Computed values

As measured, unstrained TaSe2 (P63/mmc) has a band gap of 0 eV (a metal, no gap). According to r2SCAN-L, tantalum diselenide (space group Fmm2) ((010) biaxial strain, ε = +2%) has a theoretical band gap of 0.00 eV.

At the DFT-r2SCAN level, CuMnNaSe$_{2}$ (space group Cm) ((001) biaxial strain, ε = +0.8%) shows an average volume per atom of 20.9 A^3/atom.

At the PBEsol+DMFT level, Hf$_{3}$RhSb$_{2}$Zr$_{3}$ (space group P$\bar{6}$2m) shows a maximum PM-phase persistent d-shell moment of 0.031 μ_B, a maximum short-time (τ = 0) d-shell moment of 1.248 μ_B and a quasi-particle mass in units of the bare band mass of 1.006.

At the r2SCAN+D3(BJ) level, C$_{36}$H$_{22}$Br$_{3}$N$_{10}$ (space group P$\bar{1}$) (under 0.5 GPa) shows a net magnetization of 0.00 μ_B/atom.

At the r2SCAN+D3(BJ) level, carbon ditelluride (space group P4$_{2}$/mnm) shows a cell parameter a of 5.994 angstrom, a c lattice constant of 6.075 angstrom, a ρ$_{calc}$ of 4.065 g/cc and an avg. NN distance r$_{NN}$ of 1.900 angstrom.

According to HISS, BiCuFe (space group P4/nmm) has a net magnetization of 0.91 μ_B/atom.

At the DFT-HSE06 level, Bi2CN2O2 (space group P63/mmc) shows a theoretical band gap of 2.80 eV.

According to DFT-HSE06, NaAgTa₂N₄ (sodium silver tantalum nitride) (space group P1, #1) (under an applied pressure of 4 GPa) has a theoretical band gap of 2.52 eV.

According to PET-OMat-S (machine-learned potential), C$_{9}$Si$_{5}$Sn$_{2}$ (space group R3m) (remark: without LO-TO splitting) has a highest phonon wavenumber at q = 0 (without LO–TO splitting) of 1035 cm-1.

At the DFT-PBEsol level, Ba$_{3}$N$_{3}$Si (space group R$\bar{3}$) (remark: doubtful: two programs disagree under PBEsol) shows a formation energy from the elements of -0.78 eV/atom.

According to PET-MAD-S 1.6 (machine-learned potential), LuAuTe₂ (space group R3̄m) (remark: without LO-TO splitting) has a highest phonon wavenumber at q = 0 (without LO–TO splitting) of 136 cm-1.

According to DFT-PBEsol, Sr2CuPBi (space group P21/m) has a K$_{0}$ of 37 GPa.

At the GW (G₀W₀@PBEsol) level, AuCs$_{2}$Sb (space group Cmcm) shows a theoretical minimum direct energy gap of 1.955 eV.

According to DFT-PBEsol, IrHgS4 (space group P2/m) has a N(E) within ~0.2 eV of E$_{F}$ of 0.451 states/eV per atom.

According to MACE-MPA-0 (machine-learned potential), Ni$_{6}$PdSn$_{4}$ (space group P3m1) has a formation energy from the elements of -0.18 eV/atom.

At the mBJ level, Na$_{2}$NiO$_{2}$ (space group Immm) ((100) biaxial strain, ε = -1.5%) shows an electron effective mass m* of 2.09 m_e.

Experiment gives SrFeO3 (Pm-3m) a band gap of 0.0 eV (film, ellipsometry). According to DFT-HSE06, cubic perovskite strontium ferrate(IV) (space group Pm$\bar{3}$m) ((111) biaxial strain, ε = +1%) has a theoretical band gap of 0.00 eV.

According to DFT-PBEsol, AuIrMnV (space group Pmmm) (remark: doubtful; without LO-TO splitting) has a highest phonon wavenumber at q = 0 (without LO–TO splitting) of 237 cm-1.

According to rVV10, C5H9NO6S (space group P-1) (+3% uniaxial strain along [001], other dimensions held) has a strain energy of 1.061 meV per atom and an axial stress under uniaxial loading (tensile positive) of 1.156 GPa.

According to DFT-HSE06, C$_{4}$Si (space group R3m) (+2.4% [0001] uniaxial strain, lateral dimensions fixed) has a theoretical band gap of 2.13 eV.

In experiments on C7H5IO2 (P21) at ambient pressure, the volume is 11.98 Å³/atom (153 K, diffraction). At the PET-OMat-S+D3(BJ) (machine-learned potential) level, C$_{7}$H$_{5}$IO$_{2}$ (space group P2$_{1}$) (under 4.5 GPa) shows an average volume per atom of 9.6 A^3/atom.

According to DFT-HSE06, InLaS$_{2}$ (space group R$\bar{3}$m) (under 1 GPa) has a relative change in volume ΔV/V$_{0}$ of -2.296 %.

When unstrained TiTe2 (P-3m1) is measured, the band gap is 0 eV (metallic, no gap). According to HISS, 1T-TiTe2 (space group P-3m1) (+0.5% uniaxial strain along [11-20]) has a theoretical band gap of 0.00 eV.

As measured, CaSiO3 (phase not stated) has a formation enthalpy of -1634.9 kJ/mol (single crystal, 298 K). At the GAM level, davemaoite (calcium metasilicate) (space group Pm$\bar{3}$m) shows a formation energy from the elements of -2.40 eV/atom.